Calculated properties

Experiment gives unstrained CrSb2 (Pnnm) a volume of 22.59 Å³/atom (diffraction). PET-OMat-S (machine-learned potential) predicts that CrSb2 (space group Pnn2) (-1% uniaxial strain along [100]) has an average volume per atom of 24 Å³ per atom.